Calculated properties

cubic ScIr2In (space group Fm-3m), spin-orbit: if heavy by the Boltzmann equation for a metal (r2SCAN, scaled by Ziman's formula, with PBEsol's spin-orbit correction) -> phonon-limited resistivity at 77 K by Ziman's formula in r2SCAN, with any correction for spin-orbit coupling 1.81 μΩ cm
tetragonal Hg2GeS2 (space group P-4m2) by r2SCAN+rVV10 -> density 7.21 g/cm³, cohesive energy 2.52 eV/atom
cubic Au3TaTe4 (space group P-43m), temperature: 600, bands: hse06, carriers: holes, doping: 19 by AMSET without the carriers' screening of phonons (r2SCAN's bands fitted to HSE06's, with spin-orbit coupling) -> mobility of holes at 600 K by AMSET 122 cm²/(V s), mobility of holes at 600 K by AMSET along the second-best axis 122 cm²/(V s), share of polar phonons in the pure crystal's scattering of holes at 600 K 92 %, rate at which polar phonons scatter holes in the pure crystal at 600 K 33.8 per ps, mobility with 10¹⁹ holes per cm³ at 600 K by AMSET 89 cm²/(V s), conductivity with 10¹⁹ holes per cm³ at 600 K by AMSET 143 S/cm
trigonal HgBe4TeSe3 (space group P3m1), temperature: 300 by Boltzmann equation in PET-MAD, on a structure that the potential relaxed and DFT didn't -> mean lattice thermal conductivity at 300 K by the Boltzmann equation in a learned potential 13.72 W/(m K), lattice thermal conductivity in its best direction at 300 K by the Boltzmann equation in a learned potential 18.96 W/(m K), lattice thermal conductivity in its worst direction at 300 K by the Boltzmann equation in a learned potential 3.24 W/(m K), mean lattice thermal conductivity with one isotope of each element at 300 K by the Boltzmann equation in a learned potential 16.79 W/(m K), mean width of the phonons, as a share of their frequency, at 300 K by the Boltzmann equation in a learned potential 0.56 %, share of the lattice thermal conductivity that is tunnelling between modes at 300 K by the Boltzmann equation in a learned potential 0.41 %
Ti4Ta2O13 (space group Ima2) by r2SCANh -> net moment 0.00 μB/atom
hexagonal LuS(30-31) surface (space group P-6m2) by DFT (r2SCAN) -> surface energy 1.15 J/m2
orthorhombic Pd2Pt (space group Pnma) by optB86b-vdW -> volume 15.0 Å³/atom
monoclinic AlBN2 (space group P2) by r2SCAN, of the electrons alone, at long wavelengths -> birefringence 0.194, refractive index 2.064
CaInGaO4 (space group Pnma) by DFT (r2SCAN) -> bulk modulus 167 GPa
BiB3O6 (space group Pca21), no spin by DFT (r2SCAN) -> volume 8.9 Å³/atom; vs experiment: BiB3O6 (C2): volume 11.13 Å³/atom (diffraction)
rhombohedral Lu4HfTi3O14 (space group R-3m) by r2SCAN+U -> volume 11.7 Å³/atom
AlB2-type ZrB2 by DFT (r2SCAN) -> shear modulus 238 GPa, Young's modulus 538 GPa; vs experiment: shear modulus 220 GPa (ceramic, >95% dense), Young's modulus 500 GPa (ceramic, 298 K, hot-pressed, transverse direction, some anisotropy, pulse-echo)
rhombohedral Na3SrFe2(PO4)3 (space group R-3c) by r2SCAN+U -> density 3.53 g/cm³, energy above competing phases 53 meV/atom
hexagonal ScTi2B6 (space group P6/mmm) by DFT-PBEsol -> phonon-limited resistivity at 300 K along the best direction 5.73 μΩ cm, ratio of the highest to the lowest resistivity by direction 1.29, phonon-limited resistivity at 77 K by Ziman's formula 0.15 μΩ cm, rise of the phonon-limited resistivity with temperature at 300 K 0.553 % per K, Drude lifetime of the electrons at 300 K 31.6 fs, plasma energy in PBEsol 4.99 eV
Sc6O5 (space group C2/m), (131) surface by DFT (r2SCAN) -> work function 2.32 eV
monoclinic Pt4ZnSi3 (space group Pm) by DFT (r2SCAN) -> net moment 0.00 μB/atom
Zn3TeS2 (space group Cmc21) by DD-RSH-CAM with spin-orbit coupling -> theoretical band gap 3.39 eV
orthorhombic Mn2SnS4 (space group Cmmm) by DFT (r2SCAN) -> net moment 0.00 μB/atom
cubic MgHf3Co4Sb4 (space group P-43m) by DFT (r2SCAN) -> density 9.65 g/cm³, energy above competing phases 97 meV/atom, cohesive energy 4.66 eV/atom, states at Fermi level 0.80 per eV per atom
orthorhombic Li5GeP3(1 0 1) surface (space group Imm2) by DFT (r2SCAN) (remark: may be polar) -> surface energy 0.46 J/m2
monoclinic CsIn(TeO3)BrCl (space group P21/c) by DFT (r2SCAN) -> lattice thermal conductivity along a at 300 K by the Boltzmann equation in r2SCAN 0.37 W/(m K), lattice thermal conductivity along b at 300 K by the Boltzmann equation in r2SCAN 0.57 W/(m K), lattice thermal conductivity along c at 300 K by the Boltzmann equation in r2SCAN 0.25 W/(m K), free path beyond which half of the heat is carried at 300 K by the Boltzmann equation in r2SCAN 3.6 nm, mean lattice thermal conductivity with one isotope of each element at 300 K by the Boltzmann equation in r2SCAN 0.40 W/(m K), share of the heat-carrying phonons' scattering that is by four-phonon collisions at 300 K by the Boltzmann equation in r2SCAN 20.2 %
ZrW2N4 (space group P-31m), (10-12) surface by DFT (r2SCAN) -> surface energy 2.34 J/m2
orthorhombic Hf2ZrB4(0 1 0) surface (space group Immm) by DFT (r2SCAN) -> work function 3.80 eV
N-Nb2O5 (space group C2/m) by hybrid DFT (HSE06) -> electronic permittivity 4.47, lowest optical vibration at Γ -134 cm⁻¹, highest vibration at Γ, with the longitudinal shift 1045 cm⁻¹
CaMgN2 (space group R-3m) by DFT (r2SCAN) -> net moment 0.00 μB/atom
Li4Ag3Se (space group Cmcm) by DFT (r2SCAN) -> energy of formation -0.58 eV/atom
CuMnPt2O6 (space group Cmmm) by r2SCAN+U -> volume 11.1 Å³/atom
TaPtAl (space group F-43m), temperature: 300 by DFT (r2SCAN) -> lattice thermal conductivity in its best direction at 300 K by the Boltzmann equation in r2SCAN 57.91 W/(m K), mean lattice thermal conductivity with one isotope of each element at 300 K by the Boltzmann equation in r2SCAN 58.73 W/(m K), share of the heat-carrying phonons' scattering that is by four-phonon collisions at 300 K by the Boltzmann equation in r2SCAN 6.4 %, free path beyond which half of the heat is carried at 300 K by the Boltzmann equation in r2SCAN 158.3 nm, lattice thermal conductivity along a at 300 K by the Boltzmann equation in r2SCAN 57.91 W/(m K), lattice thermal conductivity along b at 300 K by the Boltzmann equation in r2SCAN 57.91 W/(m K)
orthorhombic CuCd3AlTe5 (space group C2221) by hybrid DFT (HSE06) -> theoretical band gap 1.74 eV
tetragonal Zr2C (space group P42/mnm) by Meep, on r2SCAN -> wire-grid extinction ratio at 365 nm 24.4 dB, wire-grid transmittance at 365 nm 67 %
tetragonal CrNbO4(1 1 0) surface (space group P-421m) by r2SCAN+U -> surface energy 0.96 J/m2
TiMo2ZnC2 (space group P63/mmc) by DFT (r2SCAN) -> volume 12.0 Å³/atom